## CaCl2 (Fm-3m)
DFT (PBEsol) results
average volume per atom: 24.3 Å^3/atom
measured: CaCl2 (Pnnm): volume 28.09 Å³/atom (diffraction)

## CdSnP2 chalcopyrite
hybrid DFT (HSE06) results
average volume per atom: 25.5 Å^3/atom

## GeTeI (P-1)
r²SCAN+D3(BJ) results
average volume per atom: 36.8 Å^3/atom

## pyrite-type GeN2, (001) plane strained biaxially by +0.5%
DFT (PBEsol) results
average volume per atom: 8.6 Å^3/atom

## TlIrS2 (R-3m, no. 166)
PET-OMAD-S (machine-learned potential) results
average volume per atom: 19.9 Å^3/atom

## BaNiZnF6 (P312, no. 149)
WC results
average volume per atom: 15.2 Å^3/atom

## Al7P4Sb2As (P1)
DFT (PBEsol) results
average volume per atom: 23.0 Å^3/atom

## Al2CO (I-42d, no. 122), under uniaxial strain of -2% in the [100] direction
DFT (PBEsol) results
average volume per atom: 11.2 Å^3/atom

## antiperovskite Ca3NBi
PBEsol+D3 results
average volume per atom: 22.3 Å^3/atom
measured: volume 23.36 Å³/atom (diffraction)

## Cd2Zn3S2Te3 (R3m, no. 160), at 1.5 GPa
MACE-MPA-0 (machine-learned potential) results
average volume per atom: 27.7 Å^3/atom

## Zn2Cd3S2Te3 (Imm2, no. 44)
DFT (PBEsol) results
average volume per atom: 27.6 Å^3/atom

## BaZnGa (P63/mmc, no. 194)
DFT (PBEsol) results
average volume per atom: 27.5 Å^3/atom

## ZrNi2Si2 (I4/mmm, no. 139), under uniaxial strain of -0.75% in the [001] direction
DFT (r2SCAN) results
average volume per atom: 13.5 Å^3/atom
measured: unstrained ZrNi2Si2 (I4/mmm): volume 13.61 Å³/atom (diffraction)

## Rb2ZnGeSe4 (I-42m, no. 121), (100) plane strained biaxially by -1%
BEEF-vdW results
average volume per atom: 30.1 Å^3/atom

## InAl2P3 (I-4m2)
DFT (r2SCAN) results
average volume per atom: 22.1 Å^3/atom

## AuSnBi (F-43m, no. 216)
rev-vdW-DF2 results
average volume per atom: 28.3 Å^3/atom

## Pb3CdSn2Se6 (Amm2, no. 38)
vdW-DF3-opt1 results
average volume per atom: 26.9 Å^3/atom

## IrCoNi2Si2 (P4mm, no. 99)
DFT (r2SCAN) results
average volume per atom: 11.8 Å^3/atom

## PdF4 (Fdd2, no. 43)
DFT (PBEsol) results
average volume per atom: 12.8 Å^3/atom
measured: volume 12.57 Å³/atom (diffraction)

## TeO3 (R-3c)
PET-OMat-S (machine-learned potential) results
average volume per atom: 12.2 Å^3/atom
measured: volume 11.27 Å³/atom (diffraction)

## BaPtAs2 (Cmcm, no. 63)
DFT (PBEsol) results
average volume per atom: 22.7 Å^3/atom

## ZnCdSi2P3As (P1)
vdW-DF3-opt2 results
average volume per atom: 20.8 Å^3/atom

## AlAu3 (Pm-3m, no. 221)
rMS-RPBEl results
average volume per atom: 16.6 Å^3/atom

## ZnAl2Se4 (P-42m, no. 111)
MS1 results
average volume per atom: 24.3 Å^3/atom
measured: ZnAl2Se4 (I-4): volume 23.58 Å³/atom (diffraction)

## YHf2N3 (P-3m1, no. 164), under uniaxial strain of +2% in the [0001] direction
r²SCAN+D3(BJ)-ATM results
average volume per atom: 12.5 Å^3/atom

## Zn2Pt5Cu (I4/mmm, no. 139)
rVV10 results
average volume per atom: 15.3 Å^3/atom

## Sr2Ru4Si3Ge (Amm2, no. 38), at 10 GPa
DFT (r2SCAN) results
average volume per atom: 16.9 Å^3/atom

## K2Mg2Si2O7 (P-31m), at 3 GPa
hybrid DFT (HSE06) results
average volume per atom: 11.1 Å^3/atom

## NaHf2N3 (P-3m1, no. 164), (0001) plane strained biaxially by +0.5%
BLYP results
average volume per atom: 13.2 Å^3/atom

## NaBO2 (Cmc21)
DFT (r2SCAN) results
average volume per atom: 12.9 Å^3/atom
measured: NaBO2 (R-3c): volume 11.08 Å³/atom (diffraction)

## Li2PdSb (F-43m)
DFT (PBEsol) results
average volume per atom: 15.6 Å^3/atom

## FrRb2TaO4 (I-42m), +2% biaxial strain in the (001) plane
DFT (r2SCAN) results
average volume per atom: 24.3 Å^3/atom